ReB$_{26}$N$_{27}$ (Cm, monoclinic); r2SCAN+rVV10; volume: 8.9 Å³/atom
Pb15Zr16OsO48 (P1); DFT (r2SCAN); volume: 14.6 Å³/atom
NbV (Pm-3m); DFT (r2SCAN); volume: 16.1 Å³/atom
ZnCo$_{3}$Fe$_{8}$O$_{16}$ (P1, triclinic); r2SCAN+U; volume: 10.6 Å³/atom
Dy$_{2}$PtAl$_{4}$Si$_{2}$ (I4/mmm, tetragonal); DFT (r2SCAN); volume: 18.7 Å³/atom
LaTe$_{3}$ (Cmcm, orthorhombic); r2SCAN+rVV10; volume: 32.3 Å³/atom
Hg$_{8}$Cd$_{7}$PdO$_{16}$ (C2/m, monoclinic), NM calculation; hybrid DFT (HSE06); volume: 16.1 Å³/atom
ZrP$_{2}$O$_{6}$F$_{2}$ (P$\bar{3}$m1, trigonal); r2SCAN+D4; volume: 13.7 Å³/atom
Sc3AgS (Pnma); DFT (r2SCAN); volume: 20.9 Å³/atom
NaFe(TeO3)2 (Pbca); r2SCAN+U; volume: 13.9 Å³/atom; vs lab value: volume 13.78 Å³/atom (293 K, diffraction)
SnPOF$_{7}$ (Pbca, orthorhombic); r2SCAN+rVV10; volume: 14.4 Å³/atom
Ba2Pd3In5 (Ibam); DFT (r2SCAN); volume: 26.0 Å³/atom
YZrGa$_{3}$ (Cmcm, orthorhombic); DFT (r2SCAN); volume: 20.1 Å³/atom
hexagonal PuGa$_{3}$; DFT (r2SCAN); volume: 19.5 Å³/atom
ZrTi$_{2}$C$_{2}$ (R$\bar{3}$m, rhombohedral); DFT (r2SCAN); volume: 13.4 Å³/atom
Fe$_{2}$Zn$_{5}$ (C2/m, monoclinic); DFT (r2SCAN); volume: 13.3 Å³/atom